DFT results

PBE predicts that the (010) facet of SnGeO₄ (No. 14) (5.0 Å thick) has a surface energy of 1.0 J/m².
PBEsol predicts that nitrogen on the oxygen site (N_O) (site 5 of 5) in WReO₆ (No. 51) (site fraction 1/24) has a substitution energy of 4.1 eV.
PW91 predicts that the (001) facet of osbornite (TiN) (12.7 Å thick) has a density of states within about 0.2 eV of the Fermi level of 0.375 states/eV per atom.
PBEsol gives a 2D slab of Hf₂SnS₆ (No. 12) (2 monolayers) an electron affinity of 5.6 eV.
r2SCAN predicts that the (100) facet of PtPdSi (No. 119) (12.1 Å thick) (remark: doubtful) has a density of states within about 0.2 eV of the Fermi level of 0.294 states/eV per atom.
SevenNet-l3i5 (machine-learned potential) predicts that a neutral Ge vacancy (site 2 of 2) in Ge2BiSbTe5 (R3m) (36-atom cell, from the pure elements) (remark: doubtful: it includes the strain energy of another functional's geometry) has a defect formation energy of 0.4 eV.
PBE0+D3(BJ) predicts that BaZrO₃ (No. 194) has a calculated widest gap near the Fermi level of 5.451 eV and a calculated gap between filled and empty levels of 5.451 eV. In the lab, BaZrO3 (cubic perovskite, Pm-3m) shows a band gap of 4.8 eV (powder, UV-visible spectroscopy).
r2SCAN predicts that MnZn₄Se₅ (No. 8) has a largest spin moment on one atom of 4.323 μB.
WC gives the (112̄0) facet of LaYO₃ (No. 156) (3.8 Å thick) an electron affinity of 0.9 eV.
HSE06@PBE predicts that neutral interstitial hydrogen (Hᵢ) in alpha-CaH₂ (simulation box of 24 atoms) has a calculated widest gap near the Fermi level of 2.196 eV, a calculated gap between filled and empty levels of 0.967 eV, a net spin moment of the cell of 1 μB and a largest spin moment on one atom of 0.055 μB.
LDA predicts that cadmium on the lithium site (Cd_Li) in Li₆CaCl₈ (No. 225) (site fraction 1/12) has a lattice constant a of 10.29 Å, a mean distance from the doped site to its 6 nearest neighbours of 2.771 Å and a change in volume per atom of 4.987 %.
r2SCAN predicts that a (100)-oriented film of Mn₂AlSb (around 10 Å in thickness, indices relative to the ordered structure's axes, outermost Sb exchanged for Pb) has a density of states within about 0.2 eV of the Fermi level of 0.604 states/eV per atom, a spin polarisation near the Fermi level of -41.44 % and a largest spin moment on one atom of 3.722 μB.
PBE predicts that the (11-20) surface of AlBN2 (R3m) (7.2 Å film) has an ionization potential of 4.8 eV.
LDA gives Co2BrCl5 (Amm2) (remark: doubtful: it includes the strain energy of another functional's geometry) an energy of formation of -0.8 eV per atom.
PBE+D3(BJ) gives lead on the indium site (Pb_In) in wurtzite InN (No. 186) (5.56% Pb doping) a calculated gap between filled and empty levels of 0.000 eV.
HSE06+D3(BJ) predicts that Mg₃SSe₂ (No. 156) has a calculated widest gap near the Fermi level of 3.583 eV and a calculated gap between filled and empty levels of 3.583 eV.
PBE predicts that In substituting for Sn in Ag6SnSb (Pmm2) (1 in 4) has a density of states within about 0.4 eV of the Fermi level of 0.278 states/eV per atom.
PBEsol predicts that the (11-20) surface of Ca2N (R-3m) (7.1 Å film) has a mean distance to the nearest neighbour of 2.219 Å, a distance between the film's outermost nuclei of 5.365 Å and a shortest distance between two atoms of 2.174 Å.
PBE predicts that a (100)-oriented film of NbWO₄ (thickness ≈ 11 Å, indexed as {110} in the underlying tetragonal cell, Se substituted for the outermost O) has a work function of 4.6 eV.
PBE predicts that the (110) facet of GaSb-I (11.0 Å thick) has a mean distance to the nearest neighbour of 2.676 Å, a distance between the film's outermost nuclei of 9.297 Å and a shortest distance between two atoms of 2.657 Å.
PBEsol predicts that the (100) surface of CoPdNiSi6 (Imm2) (7.7 Å film) has a surface energy of 1.4 J/m².
PBE predicts that carbon on the nitrogen site (C_N) in Ca₂InN (No. 63) (12.5% C doping) (remark: doubtful) has a density of states within about 0.4 eV of the Fermi level of 0.398 states/eV per atom.
r2SCAN predicts that copper on the magnesium site (Cu_Mg) in MgHfSi₂O₇ (No. 5) (site fraction 1/4) (remark: doubtful: it includes the strain energy of another functional's geometry) has a substitution energy of 5.3 eV.
PBE predicts that the (001) facet of Ti₂Ag (No. 139) (12.1 Å thick) has a calculated band gap of 0.0 eV.
PBE0@PBE gives I substituting for Se (site 3 of 3) in a sheet of W2MoS3Se3 (11.1% I) a calculated gap between filled and empty levels of 1.647 eV, a net spin moment of the cell of 1 μB and a largest spin moment on one atom of 0.576 μB.
PBE gives the (001) facet of η-AuSn₄ (No. 68) (9.7 Å thick) (remark: doubtful: it includes the strain energy of another functional's geometry) a surface energy of 0.4 J/m².
PET-OMat-S (machine-learned potential) gives Be₂YTaSi₂ (No. 164) a bulk modulus of 133 GPa.
LDA gives the (001) facet of CsAlBr₄ (No. 62) (10.3 Å thick) (remark: doubtful: it includes the strain energy of another functional's geometry) a surface energy of 0.1 J/m².
HSE06 predicts that SnSi3O8 (C2/m) has a calculated band gap of 5.3 eV.
PBEsol gives the (112̄0) facet of Pb₅S₃SeTe (No. 160) (4.3 Å thick) a surface energy of 0.3 J/m².
PBE gives the (112̄0) facet of Zn₂SSe (No. 156) (3.9 Å thick) a mean distance to the nearest neighbour of 2.304 Å, a distance between the film's outermost nuclei of 2.494 Å and a shortest distance between two atoms of 2.268 Å.
PBEsol predicts that Hf₂Zr₄TiNbO₁₆ (No. 44) has a net moment of 0.0 μB per atom.